First-principles data

rock-salt SrO [Fm-3m], Cl_O, 1 in 16 by LDA -> lattice parameter a 5.103 angstrom, ⟨d_NN⟩ (dopant site, 6-fold coordination) 2.736 angstrom, atomic volume change ΔΩ/Ω_0 2.623 %
SnCd2Se2Te [P3m1] by PBEsol -> lattice parameter a 4.139 angstrom, lattice parameter c 10.07 angstrom, ρ 6.994 g/cm^3, mean nearest-neighbor separation 2.877 angstrom, minimum distance between any two atoms 2.827 angstrom
Bi2STe2, sheet by PBEsol -> lattice parameter a 4.217 angstrom, mean nearest-neighbor separation 2.996 angstrom, separation of the outermost nuclei along the surface normal 7.006 angstrom, average distance d_avg from S to the 6 nearest atoms 2.981 angstrom
YSc2N3 [I4/mmm], O_N (next to 5 Sc and 1 Y), 1 in 15 by r2SCAN -> lattice parameter a 3.299 angstrom, lattice parameter c 13.87 angstrom, ⟨d_NN⟩ (dopant site, 6-fold coordination) 2.362 angstrom, atomic volume change ΔΩ/Ω_0 -0.388 %
ordered Ga0.5Al1.5O3 [R3] by r2SCAN -> lattice parameter a 4.817 angstrom, lattice parameter c 13.10 angstrom
wolframite-type ScNbO4 [P2/c] by PBEsol -> lattice parameter a 4.813 angstrom, lattice parameter b 5.666 angstrom, lattice parameter c 5.076 angstrom, ρ 4.845 g/cm^3, mean nearest-neighbor separation 1.940 angstrom, cell angle beta (conventional cell) 91.16 deg
Sc3BSn [Pm-3m] by PBEsol -> lattice parameter a 4.605 angstrom, ρ 4.497 g/cm^3, mean nearest-neighbor separation 2.493 angstrom, average distance d_avg from Sn to the 12 nearest atoms 3.256 angstrom; vs experiment: a = 4.571 Å (antiperovskite)
lonsdaleite (C) [P63/mmc] by PBEsol -> lattice parameter a 2.499 angstrom, lattice parameter c 4.160 angstrom; vs experiment: a = 2.49, c = 4.144 Å (diffraction)
PtHgIn [P3m1], Si_In (site 3 of 3), 1 in 12 by PBEsol -> lattice parameter a 4.515 angstrom, lattice parameter c 10.86 angstrom, ⟨d_NN⟩ (dopant site, 4-fold coordination) 2.457 angstrom, atomic volume change ΔΩ/Ω_0 -1.112 %
PbSiAs2 [R3m], under -1.5% of biaxial strain in the (0001) plane (on the ordered crystal's own axes) by PBE+D3(BJ) -> lattice parameter a 3.820 angstrom, lattice parameter c 26.12 angstrom
GeSi7 [R3m] by PBEsol -> lattice parameter a 3.865 angstrom, lattice parameter c 37.78 angstrom
HfZrGe2O8 [I-4m2], Sb substituting for Ge (site 1 of 2), 1 in 6 by PBEsol -> lattice parameter a 6.699 angstrom, lattice parameter c 6.374 angstrom, ⟨d_NN⟩ (dopant site, 4-fold coordination) 1.942 angstrom, atomic volume change ΔΩ/Ω_0 2.608 %
ScGaO3 [R-3], Sn_Sc, 1 in 8 by PBE -> lattice parameter a 5.246 angstrom, lattice parameter c 14.07 angstrom, ⟨d_NN⟩ (dopant site, 6-fold coordination) 2.256 angstrom, atomic volume change ΔΩ/Ω_0 1.455 %
NaFeO2 [R-3m] by LDA -> lattice parameter a 2.865 angstrom, lattice parameter c 15.25 angstrom, ρ 5.095 g/cm^3, mean nearest-neighbor separation 2.010 angstrom, minimum distance between any two atoms 1.922 angstrom; vs experiment: a = 3.03, c = 15.96 Å (F5_1 type); NaFeO2 (phase not stated): density 4.05 g/cm³
2H-MoS2, In_Mo, 1 in 8 by PBE+D3(BJ) -> lattice parameter a 3.222 angstrom, lattice parameter c 11.91 angstrom, ⟨d_NN⟩ (dopant site, 6-fold coordination) 2.542 angstrom, atomic volume change ΔΩ/Ω_0 3.336 %
ordered In0.5Al0.5As0.5Sb0.5 [Pmm2], Ge_As, 12.5% Ge by PBEsol -> lattice parameter a 4.284 angstrom, lattice parameter b 4.337 angstrom, lattice parameter c 6.137 angstrom, ⟨d_NN⟩ (dopant site, 4-fold coordination) 2.548 angstrom, atomic volume change ΔΩ/Ω_0 0.034 %
Ga2SeS [P-6m2], In substituting for Ga (next to 1 Ga and 3 Se), 1 in 16 by PBE+D3(BJ) -> lattice parameter a 3.708 angstrom, lattice parameter c 15.79 angstrom, ⟨d_NN⟩ (dopant site, 4-fold coordination) 2.592 angstrom, atomic volume change ΔΩ/Ω_0 1.099 %
PtAl3 [Pm-3m] by PBE -> lattice parameter a 3.930 angstrom, ρ 7.551 g/cm^3, mean nearest-neighbor separation 2.779 angstrom, average distance d_avg from Pt to the 12 nearest atoms 2.779 angstrom
ordered Ge0.5Si0.5O2 [Cmmm] by PBEsol -> lattice parameter a 6.084 angstrom, lattice parameter b 6.141 angstrom, lattice parameter c 2.795 angstrom
HfPtSi [Pnma] by PBEsol -> lattice parameter a 6.525 angstrom, lattice parameter b 3.865 angstrom, lattice parameter c 7.493 angstrom; vs experiment: a = 6.544, b = 3.88, c = 7.5 Å (X-ray diffraction, on the paper's own axes)
ordered Mg0.5Zn0.5O [P3m1] by PBEsol -> lattice parameter a 3.265 angstrom, lattice parameter c 5.123 angstrom
2H-WTe2 [P63/mmc] by rev-vdW-DF2 -> lattice parameter a 3.536 angstrom, lattice parameter c 14.12 angstrom, ρ 9.539 g/cm^3, mean nearest-neighbor separation 2.737 angstrom, average spacing between neighboring layers 7.059 angstrom; vs experiment: WTe2 (orthorhombic, Pmn21): density 9.43 g/cm³ (298 K)
Ge5Si [Cm] by PBE -> lattice parameter a 6.995 angstrom, lattice parameter b 12.12 angstrom, lattice parameter c 4.042 angstrom
CdP2 [I4122], Ag_Cd, 25% Ag by r2SCAN -> lattice parameter a 7.691 angstrom, lattice parameter c 4.465 angstrom, ⟨d_NN⟩ (dopant site, 4-fold coordination) 2.563 angstrom, atomic volume change ΔΩ/Ω_0 -1.840 %
Lu2NbVO8 [I-4] by PBEsol -> lattice parameter a 5.047 angstrom
ordered Sn0.5Si1.5GeC [P3m1] by PBEsol -> lattice parameter a 3.596 angstrom, lattice parameter c 12.10 angstrom
ordered Ba0.5Sr0.5TiO3 [R3m], vanadium substitutional on Ti (site 1 of 2), 1 in 8 by PBEsol -> lattice parameter a 5.550 angstrom, lattice parameter c 13.60 angstrom, ⟨d_NN⟩ (dopant site, 6-fold coordination) 1.925 angstrom, atomic volume change ΔΩ/Ω_0 -1.252 %
HfRu2IrO8 [P2/m], N_O (next to 2 Ir and 1 Ru), 12.5% N by PBE -> lattice parameter a 4.651 angstrom, lattice parameter b 3.153 angstrom, lattice parameter c 9.246 angstrom, ⟨d_NN⟩ (dopant site, 3-fold coordination) 1.930 angstrom, atomic volume change ΔΩ/Ω_0 0.157 %
MnFe2 [P-3m1] by PBEsol -> lattice parameter a 3.926 angstrom, lattice parameter c 4.807 angstrom, ρ 8.626 g/cm^3, mean nearest-neighbor separation 2.392 angstrom, minimum distance between any two atoms 2.389 angstrom
ordered Sn0.5Ge0.5 [P3m1] by LDA -> lattice parameter a 4.264 angstrom, lattice parameter c 14.03 angstrom
Co3Cu2 [P-3m1] by PBEsol -> lattice parameter a 2.471 angstrom, lattice parameter c 20.27 angstrom
In8P3As2Sb3 [Pm] by r2SCAN -> lattice parameter a 7.597 angstrom, lattice parameter b 8.761 angstrom, lattice parameter c 7.605 angstrom, cell angle beta (conventional cell) 109.4 deg